DFT results

PBE0@PBE gives Ga3AlInAsSb4 (Cm, monoclinic) a theoretical VBM–CBM gap of 1.4 eV. HSE06@PBE predicts that Zn3SeTe2 (Imm2) has a theoretical VBM–CBM gap of 2.0 eV. PBE0@PBE gives the (11-20) facet of InAl2N3 (P3m1, trigonal) (9.8 Å thick film) a theoretical VBM–CBM gap of 2.8 eV. HSE06+D3(BJ) predicts that SnTiO4 (Pmmm, orthorhombic) has a theoretical VBM–CBM gap of 3.4 eV. HSE06 predicts that a sheet of ScGe2SbS5 (P3m1) (1 layer) has a theoretical VBM–CBM gap of 1.2 eV. PBEsol gives the (100) facet of CeRh2P2 (P4/nmm, tetragonal) (4.1 Å thick film) a theoretical VBM–CBM gap of 0.0 eV. PBEsol predicts that the (100) facet of RuPt (Pmn21, orthorhombic) (8.2 Å thick film) has a theoretical VBM–CBM gap of 0.0 eV. HSE06@PBE gives the (11-20) facet of lithium gallium disulfide (R3m, rhombohedral) (7.2 Å thick film) a theoretical VBM–CBM gap of 4.0 eV. In the lab, bulk LiGaS2 (Pna21) shows a band gap of 4.15 eV. PBEsol+D3(BJ) gives the (010) facet of bismuth selenide chloride (Pnma, orthorhombic) (8.3 Å thick film) a theoretical VBM–CBM gap of 2.0 eV. HSE06 predicts that Ge2SSe (Pmc21, orthorhombic) has a theoretical VBM–CBM gap of 1.4 eV. In the lab, Ge2SSe (alloy, Pnma) shows a band gap of 1.38 eV (polarised absorption and photoreflectance). PBE predicts that a sheet of CrNbS2Se2 (P2/m) (1 layer) has a theoretical VBM–CBM gap of 0.0 eV. HSE06 predicts that the (11-20) facet of Pb2SSe (P3m1, trigonal) (6.3 Å thick film) has a theoretical VBM–CBM gap of 1.0 eV. Experimentally, bulk PbS0.5Se0.5 (alloy, Fm-3m) has a band gap of 0.33 eV (300 K). HSE06 gives zinc-blende HfC (F-43m) a theoretical VBM–CBM gap of 0.9 eV. PBE gives the (0001) facet of rhombohedral diindium trioxide (7.4 Å thick film) a theoretical VBM–CBM gap of 1.5 eV. As measured, bulk In2O3 (corundum (α), R-3c) has an optical gap of 3.7 eV. HSE06@PBE predicts that Ta2O5 (Pbam) has a theoretical VBM–CBM gap of 4.9 eV. Experiment gives Ta2O5 (phase not stated) a band gap of 4.0 eV (approximate). rev-vdW-DF2 gives Mg2ZnSi3N6 (Cm, monoclinic) a theoretical VBM–CBM gap of 1.3 eV. GW (G0W0 from PBEsol) predicts that ScInAl2N4 (Pm, monoclinic) has a theoretical VBM–CBM gap of 3.3 eV. r2SCAN gives Na3Ag2Cl5 (Immm, orthorhombic) a theoretical VBM–CBM gap of 2.5 eV. PBE predicts that GaB3As4 (P-43m, cubic) has a theoretical VBM–CBM gap of 0.5 eV. PBE gives the (110) facet of TaNb3 (Fm-3m, cubic) (11.6 Å thick film) a theoretical VBM–CBM gap of 0.0 eV. LAK predicts that Au2AgPd5In2 (Pm) has a theoretical VBM–CBM gap of 0.0 eV. LDA gives the (100) facet of CdHgS2 (Pca21, orthorhombic) (10.8 Å thick film) a theoretical VBM–CBM gap of 1.0 eV. PBE predicts that quartz (silicon(IV) oxide) (P3221, trigonal) has a theoretical VBM–CBM gap of 5.9 eV. Experimentally, it has a band gap of 9.0 eV (quartz, approximate). HSEsol predicts that InGa2AlSb3As (Cm, monoclinic) (remark: doubtful: the step to a band edge, which was taken from another method's bands, may not hold here) has a theoretical VBM–CBM gap of 0.0 eV. PBEsol gives the (110) facet of B3 titanium(IV) carbide (6.7 Å thick film) a theoretical VBM–CBM gap of 0.3 eV. HSE06@PBE gives a two-dimensional crystal of Sn2SeTe (C2/m, monoclinic) (layer count 2) a theoretical VBM–CBM gap of 1.0 eV. HSE06 gives KSn4P3O12 (R3c, rhombohedral) a theoretical VBM–CBM gap of 4.8 eV. HSE06+D4 predicts that Ga2Al2AsP3 (Fmm2, orthorhombic) has a theoretical VBM–CBM gap of 2.1 eV. LDA predicts that a two-dimensional crystal of SnBiSbTe4 (R3m, rhombohedral) (1-layer) has a theoretical VBM–CBM gap of 0.7 eV. PBEsol gives the (10-10) surface of CoPd (R-3m) (6.1 Å film) a theoretical VBM–CBM gap of 0.0 eV. Experimentally, bulk Pd0.5Co0.5 (alloy) has a band gap of 0 eV (metallic, no gap). LDA gives a two-dimensional crystal of MoSTe (P63mc, hexagonal) (1-layer) a theoretical VBM–CBM gap of 1.1 eV. HSE06@PBE predicts that a two-dimensional crystal of arsenic mononitride (Cmc21, orthorhombic) (layer count 3) has a theoretical VBM–CBM gap of 2.3 eV.